Simulation summary

With DFT-LDA, we obtain for Ge<sub>4</sub>SSe<sub>3</sub> (Pm) (biaxially strained by -3% in the (001) plane) a computed electronic band gap of 0.0 eV. In the lab, GeS0.25Se0.75 (alloy, Pnma) shows a band gap of 1.27 eV (nanostructure, diffuse reflectance).
With GFN1-xTB (tight binding), we obtain for B<sub>6</sub>N<sub>5</sub>P (P-6m2) a VRH shear modulus G of 53.42 GPa, a VRH Young's modulus of 139.4 GPa, a stiffness matrix element C11 of 657.1 GPa, a stiffness matrix element C12 of 318.3 GPa, a stiffness matrix element C13 of 5.15 GPa and a stiffness matrix element C33 of 17.01 GPa.
With DFT (PBE), we obtain for Mg<sub>2</sub>CdZn<sub>3</sub>O<sub>6</sub> (P3m1) an average electron effective mass of 0.22 m0.
With GFN1-xTB (tight binding), we obtain for Co2Ni2GeSi3 (Pm) a bulk elastic modulus of 125 GPa.
With AM05, we obtain for Sr<sub>2</sub>SnZrS<sub>2</sub>O<sub>4</sub> (I4/m) a computed electronic band gap of 2.2 eV.
Calculations on Ag5CuSn2 (Pmm2) (+3% uniaxial strain along [100]) with r2SCAN meta-GGA (remark: doubtful) yield an E<sub>strain</sub> of 3.312 meV per atom.
With DFT-LDA, we obtain for NiCdGe<sub>8</sub> (C222) an average DOS within approximately ±0.2 eV of the Fermi level of 0.394 states/eV per atom.
Calculations on TiBiMn<sub>2</sub>O<sub>6</sub> (R3) with DFT (PBEsol) yield an atomic volume of 11 A^3/atom.
With PET-OMat-S (machine-learned potential), we obtain for Ta<sub>2</sub>Cr<sub>3</sub>NbC<sub>6</sub> (Pmmm) (+0.75% uniaxial deformation along [010]) an atomic volume of 10 A^3/atom.
With DFT (PBEsol), we obtain for CaPbZrTiO<sub>6</sub> (P4mm) an orientationally averaged effective hole mass (harmonic average) of 0.807 m0.
Calculations on a nanosheet of BiI<sub>3</sub> with optB88-vdW yield a conduction band minimum below the vacuum level of 4.3 eV.
With DFT (PBEsol), we obtain for Y<sub>3</sub>Sc<sub>2</sub>GaN<sub>6</sub> (P3m1) (biaxially strained by -1.6% in the (11-20) plane) a perpendicular strain ε<sub>⊥</sub> along the (11-20) normal of 1.137 %.
Calculations on HfVO<sub>4</sub> (P4/mmm) (at a pressure of 3 GPa) with DFT (PBEsol) yield an atomic volume of 10 A^3/atom.
With HSE06 hybrid DFT, we obtain for wurtzite AlN (P63mc) (+2.25% shear strain between [0001] and [1-100]) a computed electronic band gap of 5.7 eV. In the lab, unstrained AlN (wurtzite, P63mc) shows a band gap of 6.2 eV (300 K, direct).
With PBE+U, we obtain for AgTlV2O6 (C2/c) a formation energy from the elements of -1.9 eV/atom.
With r2SCAN meta-GGA, we obtain for matlockite-type BaFBr (remark: doubtful) a lattice parameter c of 7.457 Å. Experiment gives BaFBr (P4/nmm) c = 7.441 Å.
Calculations on GaP (P63mc) (on the lattice of GaAs) with HSE06 hybrid DFT yield a computed electronic band gap of 1.2 eV. Measurements on GaP (wurtzite, P63mc) find a band gap of 2.13 eV (nanostructure, 4 K).
Calculations on Li2HgBi (F-43m) with AM05 yield a formation energy from the elements of -0.3 eV/atom.
Calculations on Ge2Y2Te5 (P-3m1) (-1.5% biaxial strain in the (0001) plane) with DFT-LDA yield an atomic volume of 29 A^3/atom.
With DFT (PBE), we obtain for Ba2TiTaO6 (P4/mmm) (+1% biaxial strain in the (001) plane) a computed electronic band gap of 0.0 eV.
With DFT-LDA, we obtain for Mn2HfTiO6 (R3) (+1% biaxial strain in the (0001) plane) a computed minimum direct band gap of 0.781 eV.
Calculations on CoNiSi<sub>2</sub> (Pmm2) with DFT-LDA yield a total magnetic moment per atom of 0.0 μB/atom.
Calculations on Ta<sub>3</sub>VS<sub>10</sub> (P4mm) (at a pressure of 3 GPa) with DFT (PBE) yield a total magnetic moment per atom of 0.0 μB/atom.
With r2SCAN+D3(BJ), we obtain for SrCa<sub>2</sub>F<sub>6</sub> (I4/mmm) (biaxially strained by -1% in the (001) plane) an average electron effective mass of 0.61 m0.